First-principles data

## MoSSe, sheet
r²SCAN results
remark: doubtful
conduction band minimum below the vacuum level: 3.68 eV

## orthorhombic ZrHf<sub>2</sub>CN<sub>2</sub> [Imm2, orthorhombic]
LAK results
remark: doubtful: it includes the strain energy of another functional's geometry
ΔE<sub>f</sub>: -1.63 eV per atom

## trigonal ReSSe [P-3m1, trigonal]
PBE+D3(BJ) results
density of electronic states g(E) within roughly 0.2 eV on either side of the Fermi level: 0.648 states/eV per atom
isotropic shear modulus μ (Hill approximation): 29.33 GPa
Hill-averaged Young's modulus: 74.54 GPa
second-order elastic constant C<sub>11</sub>: 123.2 GPa
second-order elastic constant C<sub>12</sub>: 4.28 GPa
second-order elastic constant C<sub>13</sub>: 41.07 GPa

## cubic rhenium trioxide
r²SCAN results
lowest zone-centre optic mode frequency (negative when imaginary): 341.6 cm^-1

## I-gold(I) bromide [I4<sub>1</sub>/amd, tetragonal], +3% biaxial strain in the (001) plane
r2SCANh results
theoretical lowest direct bandgap: 2.712 eV

## TaSbO5 [Amm2]
HSE06@PBE results
theoretical VBM–CBM gap: 2.71 eV

## rhombohedral NiO (nickel oxide) [R-3m, rhombohedral]
revPBE results
theoretical VBM–CBM gap: 1.01 eV
expt.: band gap 4.0 eV (powder, O K-edge x-ray emission and absorption)

## orthorhombic NbCu [Cmcm, orthorhombic]
GGA-PBEsol results
density ρ: 8.951 g cm⁻³
⟨d<sub>NN</sub>⟩: 2.552 Å
unit-cell parameter a: 2.591 Å
cell parameter along the b axis: 10.50 Å
c: 4.268 Å
average Nb-site bond length (13 nearest neighbors): 2.810 Å

## erniggliite (Tl<sub>2</sub>As<sub>2</sub>SnS<sub>6</sub>), +1.5% uniaxial strain along [0001], other dimensions held
GGA-PBE results
⟨d<sub>NN</sub>⟩: 2.480 Å
smallest first-neighbour distance of thallium: 3.213 Å
maximum distance from Tl to its first-shell neighbors: 3.663 Å

## hexagonal TaAl<sub>2</sub> [P6/mmm, hexagonal]
SevenNet-l3i5 (machine-learned potential) results
V/N: 16.1 Å^3/atom

## tetragonal TiSnBa<sub>2</sub>O<sub>6</sub> [P4mm, tetragonal]
r²SCAN results
V/N: 13.7 Å^3/atom

## InSb2Ga3N6 [P31m]
GGA-PBEsol results
V/N: 14.3 Å^3/atom

## monoclinic Sn<sub>4</sub>InPdAu<sub>2</sub> [P2/m, monoclinic]
r²SCAN results
unit-cell parameter a: 5.589 Å
cell parameter along the b axis: 4.369 Å
c: 7.780 Å
density ρ: 9.536 g cm⁻³
⟨d<sub>NN</sub>⟩: 2.758 Å
conventional-cell β: 92.47 degrees

## tetragonal ZnMgO<sub>2</sub> [P-4m2, tetragonal], +2.4% biaxial strain in the (100) plane
rigid-ion Morse (force field) results
V/N: 12.2 Å^3/atom

## CoSnO3 [R-3]
rev-vdW-DF2 results
remark: not the ground state; doubtful
density of electronic states g(E) within roughly 0.2 eV on either side of the Fermi level: 0.247 states/eV per atom

## tetragonal HgNa<sub>2</sub>O<sub>2</sub> [I4/mmm, tetragonal], +0.8% biaxial strain in the (001) plane
PET-OMat-S (machine-learned potential) results
E(ε) − E(0): 0.501 meV/atom
average in-plane stress (σ<sub>xx</sub> + σ<sub>yy</sub>)/2 (tensile > 0): 0.611 GPa